DFT results

According to r²SCAN, Hf4NbW3C6 [P1] has a cell volume per atom of 12.8 Å³ per atom.
At the PBEsol level, CoAu3Ni3 [Imm2] shows a cell volume per atom of 13.3 Å³ per atom.
According to PET-OMat-S (machine-learned potential), Sc4LiAg3Se8 [I-4] has a cell volume per atom of 21.9 Å³ per atom.
At the EAM (force field) level, Pd4Ag5 [I4/mmm] shows a cell volume per atom of 15.8 Å³ per atom.
According to r²SCAN, Ti3NiAgAl [I4/mmm] has a cell volume per atom of 15.5 Å³ per atom.
At the PET-MAD-S 1.6 (machine-learned potential) level, ZnCdSb2Te4Cl2 [C2/m] shows a cell volume per atom of 30.8 Å³ per atom.
According to PBEsol, PdGeBi [C2/m] has a cell volume per atom of 21.8 Å³ per atom.
At the PBEsol level, Nb2TaMo [Fm-3m] shows a cell volume per atom of 16.8 Å³ per atom.
According to MACE-MPA-0+D3(BJ) (machine-learned potential), Ca4Bi2AsPO12 [Cm] has a cell volume per atom of 14.5 Å³ per atom.
According to PET-MAD-S 1.6 (machine-learned potential), Ti3ZnC [R-3m] has a cell volume per atom of 14.1 Å³ per atom.
At the MACE-MPA-0 (machine-learned potential) level, ZrRh2 [Pnma] shows a cell volume per atom of 16.3 Å³ per atom.
According to r²SCAN, RbAg3Se2 [P-3m1] has a cell volume per atom of 31.4 Å³ per atom. When RbAg3Se2 (C2/m) is measured, the volume is 24.75 Å³/atom (diffraction).
At the MACE-MPA-0 (machine-learned potential) level, Sc2SnO2 [I4/mmm] shows a cell volume per atom of 17.4 Å³ per atom.
According to r²SCAN, In3P2Sb [Cm] has a cell volume per atom of 28.6 Å³ per atom.
According to PBEsol, LiNbWO6 [P-421m] has a cell volume per atom of 11.3 Å³ per atom. Experiment gives it a volume of 11.29 Å³/atom (diffraction).
At the r²SCAN level, VFe4Pt5 [P4/mmm] shows a cell volume per atom of 13.9 Å³ per atom.